[r2SCAN+D3(BJ)] WZrS3Se (P3m1, No. 156), +1.2% isotropic strain within the (0001) plane (remark: doubtful): density of states within about 0.2 eV of the Fermi level = 0.209 states/eV per atom
[PBEsol] CaCu5-type LaNi5, +1% (0001) biaxial strain, out-of-plane dimension fixed: density of states within about 0.2 eV of the Fermi level = 1.033 states/eV per atom, spin polarisation near the Fermi level = -26.68 %, largest spin moment on one atom = 0.310 μB, energy relative to the unstrained cell = 2.720 meV/atom, mean in-plane stress, positive in tension = 3.302 GPa
[LDA] BaSi2 (P6/mmm, No. 191): density of states within about 0.2 eV of the Fermi level = 0.631 states/eV per atom, mean Fermi velocity = 5.460 10⁵ m/s
[TPSS] Ti4VC2N3 (R3m, No. 160): density of states within about 0.2 eV of the Fermi level = 0.406 states/eV per atom
[r2SCAN] Sn4SiGe5 (Imm2), -1.5% uniaxial strain along [010]: density of states within about 0.2 eV of the Fermi level = 0.051 states/eV per atom, energy relative to the unstrained cell = 1.845 meV/atom, uniaxial stress, positive in tension = -1.455 GPa
[r2SCAN] CsCl-type LiHg (Pm-3m, No. 221): density of states within about 0.2 eV of the Fermi level = 0.293 states/eV per atom, mean Fermi velocity = 12.22 10⁵ m/s
[PBEsol] ordered PdNiSi0.5Ge1.5 (Pm, No. 6): density of states within about 0.2 eV of the Fermi level = 0.325 states/eV per atom
[PBE] HfMoS4 (P-4m2): density of states within about 0.2 eV of the Fermi level = 0.174 states/eV per atom, spin polarisation near the Fermi level = 32.31 %, largest spin moment on one atom = 1.701 μB
[LDA] Ge7C (P3m1) (remark: doubtful): density of states within about 0.2 eV of the Fermi level = 0.086 states/eV per atom
[PBEsol] AuMn (P4/nmm) (remark: not the ground state): density of states within about 0.2 eV of the Fermi level = 0.816 states/eV per atom, mean Fermi velocity = 3.397 10⁵ m/s, spin polarisation near the Fermi level = -50.66 %, largest spin moment on one atom = 3.453 μB [experimental value: AuMn (distorted CsCl type, P4/mmm): ordered moment 3.5 μB (for Mn)]
[r2SCAN] LiZnB2 (P-6m2, No. 187), pressure: 6 GPa: density of states within about 0.2 eV of the Fermi level = 0.132 states/eV per atom
[PBEsol] Ti2WGe6 (C222): density of states within about 0.2 eV of the Fermi level = 0.316 states/eV per atom
[r2SCAN] PtSi (P213, No. 198): density of states within about 0.2 eV of the Fermi level = 0.172 states/eV per atom
[GFN1-xTB (tight binding)] ordered Sn0.125Si0.375Ge0.5 (Cm, No. 8), +1.5% (100) biaxial strain, out-of-plane dimension fixed: density of states within about 0.2 eV of the Fermi level = 0.062 states/eV per atom
[r2SCAN] Nb2TiC3 (P-3m1, No. 164): density of states within about 0.2 eV of the Fermi level = 0.324 states/eV per atom
[r2SCAN] FePt2Ni4 (R-3m): density of states within about 0.2 eV of the Fermi level = 1.028 states/eV per atom, spin polarisation near the Fermi level = -70.42 %, largest spin moment on one atom = 3.164 μB
[PBEsol] bcc Fe (Im-3m, No. 229): density of states within about 0.2 eV of the Fermi level = 0.950 states/eV per atom, mean Fermi velocity = 4.166 10⁵ m/s, spin polarisation near the Fermi level = 44.73 %, largest spin moment on one atom = 2.086 μB [experimental value: ordered moment 2.2 μB (for Fe, neutron scattering)]
[revPBE] CuAl2SiO6 (P-6m2, No. 187), pressure: 3 GPa: density of states within about 0.2 eV of the Fermi level = 0.195 states/eV per atom
[LDA] ordered In0.5GaAl0.5Se3 (R3, No. 146), -3% [0001] uniaxial strain, lateral dimensions fixed (remark: doubtful: the k-mesh, or the interpolation on it, may be too coarse): density of states within about 0.2 eV of the Fermi level = 0.009 states/eV per atom
[PBE] NiSi2 (Fm-3m, No. 225), pressure: 1.5 GPa: density of states within about 0.2 eV of the Fermi level = 0.296 states/eV per atom, mean Fermi velocity = 6.857 10⁵ m/s
[PBEsol] B2 RuGa (Pm-3m, No. 221): density of states within about 0.2 eV of the Fermi level = 0.921 states/eV per atom, mean Fermi velocity = 4.713 10⁵ m/s
[LDA] ordered Sr0.5Ca0.5AlO3 (P4/mmm, No. 123), +0.75% [001] uniaxial strain: density of states within about 0.2 eV of the Fermi level = 0.641 states/eV per atom
[PBEsol] Li2Nb2O3Se3 (R3, No. 146), fixed Li2Nb2O3S3 cell (remark: doubtful): density of states within about 0.2 eV of the Fermi level = 0.167 states/eV per atom
[r2SCAN] ordered Hf0.25Zr0.25Ti0.5Si (Pmmm, No. 47): density of states within about 0.2 eV of the Fermi level = 0.510 states/eV per atom